According to DFT-r2SCAN, Al3 La2 Lu1 O9 (Cmmm, no. 65) (pressurized to 1.5 GPa) has a hole eff. mass (directional harmonic avg.) of 0.878 m_0.

According to AM05, Al1 In2 N4 Sc1 (Cm, no. 8) (under uniaxial strain of -1% in the [100] direction) has a hole eff. mass (directional harmonic avg.) of 1.294 m_0, a strain energy per atom of 0.789 meV/atom and an applied uniaxial stress (σ > 0 for tension) of -1.676 GPa.

According to DFT-r2SCAN, Al1 In1 O6 Sc2 (P6̄m2, no. 187) (at the lattice parameters of Sc₂YAlO₆) has a hole eff. mass (directional harmonic avg.) of 1.338 m_0.

According to DFT-PBEsol, Hf1 O6 Si2 (C222, no. 21) (pressurized to 3 GPa) (remark: doubtful) has a hole eff. mass (directional harmonic avg.) of 1.820 m_0.

According to DFT-PBEsol, ScLaO3 (C2/c) has a hole eff. mass (directional harmonic avg.) of 0.853 m_0.

At the DFT-PBE level, Al2 Ga1 In1 N4 (Pm, no. 6) (biaxial ε∥ = +2.4%, (010) plane) shows a hole eff. mass (directional harmonic avg.) of 0.486 m_0.

According to PBE+D3, S1 Te1 Zn2 (R3m, no. 160) (biaxial ε∥ = -0.8%, (0001) plane) (remark: doubtful: the gap is so narrow that the bands may be inverted) has a hole eff. mass (directional harmonic avg.) of 0.177 m_0.

At the DFT-r2SCAN level, Cs1 Lu1 O8 S2 (C2/m, no. 12) (remark: doubtful) shows a hole eff. mass (directional harmonic avg.) of 3.663 m_0.

At the DFT-PBE level, LaBiAl2O6 (P-3m1) shows a hole eff. mass (directional harmonic avg.) of 2.030 m_0.

At the DFT-PBEsol level, C2 Hf1 Si1 (R3m, no. 160) (remark: doubtful) shows a hole eff. mass (directional harmonic avg.) of 1.206 m_0.

According to DFT-PBEsol, Ga5AlN6 (Cm) has a hole eff. mass (directional harmonic avg.) of 0.472 m_0.

At the r2SCAN+D3(BJ) level, Be1 Br1 Cl1 (Ima2, no. 46) (under uniaxial strain of -2% in the [001] direction) (remark: doubtful) shows a hole eff. mass (directional harmonic avg.) of 3.342 m_0.

At the DFT-PBE level, Ca1 Pb3 S2 Se2 (R3̄m, no. 166) shows a hole eff. mass (directional harmonic avg.) of 0.187 m_0.

According to DFT-PBE, As1 Ga2 P1 (P3m1, no. 156) has a hole eff. mass (directional harmonic avg.) of 0.204 m_0.

At the rSCAN level, TaSbO5 (Pm) shows a hole eff. mass (directional harmonic avg.) of 2.077 m_0.

According to DFT-PBEsol, Ge1 Si2 (P3m1, no. 156) has a hole eff. mass (directional harmonic avg.) of 0.171 m_0.

At the SCAN level, an atomically thin sheet of Pt2 S2 Se4 Ti1 shows a hole eff. mass (directional harmonic avg.) of 0.351 m_0.

At the r2SCAN+D3(BJ) level, PbSiAs2 (R3m) (remark: doubtful: the gap is so narrow that the bands may be inverted) shows a hole eff. mass (directional harmonic avg.) of 0.379 m_0.

At the rSCAN level, defect chalcopyrite cadmium gallium telluride shows a hole eff. mass (directional harmonic avg.) of 0.233 m_0.

At the GLLB-SC level, an atomically thin sheet of cadmium(II) iodide shows a hole eff. mass (directional harmonic avg.) of 0.716 m_0.

At the RPBE level, SnC2O6 (C222) shows a hole eff. mass (directional harmonic avg.) of 2.614 m_0.

At the DFT-r2SCAN level, Rb2BiNbO6 (Fm-3m) (remark: doubtful) shows a hole eff. mass (directional harmonic avg.) of 1.440 m_0.

At the DFT-r2SCAN level, Cd3 Mg1 S2 Se2 (Amm2, no. 38) (biaxial ε∥ = -1.2%, (010) plane) shows a hole eff. mass (directional harmonic avg.) of 0.365 m_0.

At the PBE+D3 level, Mg3 Se4 Zn1 (P4/mmm, no. 123) (remark: doubtful) shows a hole eff. mass (directional harmonic avg.) of 0.455 m_0.

At the LDA+U level, N2 O1 Ti2 (Cmc2₁, no. 36) (under uniaxial strain of +2% in the [100] direction) (remark: doubtful) shows a hole eff. mass (directional harmonic avg.) of 2.226 m_0.

Measurements on CsPbBr3 (Pnma) find a hole mass of 0.24 m_e (single crystal, angle-resolved photoelectron spectroscopy) and a Young's modulus of 15.8 GPa. At the DFT-r2SCAN level, cubic cesium lead tribromide (Pm3̄m, no. 221) shows a hole eff. mass (directional harmonic avg.) of 0.175 m_0, a Hill shear modulus of 9.26 GPa, an E_Hill of 24.24 GPa, a C11 of 49.70 GPa and a C12 of 6.89 GPa.

According to DFT-r2SCAN, GeSiO4 (Imm2) (at 2.5 GPa) (remark: doubtful) has a hole eff. mass (directional harmonic avg.) of 1.964 m_0.

According to DFT-PBE, Al1 Ba1 H1 Si1 (P3m1, no. 156) (biaxial ε∥ = -1%, (0001) plane) has a hole eff. mass (directional harmonic avg.) of 0.591 m_0, a strain energy per atom of 1.949 meV/atom and an average of the two in-plane principal stresses (tension taken as positive) of -1.441 GPa.

At the PBE+D3(BJ) level, Br1 Mo1 Te4 (P1̄, no. 2) (remark: doubtful) shows a hole eff. mass (directional harmonic avg.) of 0.743 m_0.

At the DFT-PBE level, Al1 Ga1 In1 N3 (Cm, no. 8) (remark: doubtful) shows a hole eff. mass (directional harmonic avg.) of 0.372 m_0.

According to GFN1-xTB (tight binding), Ge1 Si9 (R3m, no. 160) has a hole eff. mass (directional harmonic avg.) of 0.291 m_0.

At the DFT-PBEsol level, Mg3SeTe2 (Immm) shows a hole eff. mass (directional harmonic avg.) of 0.478 m_0.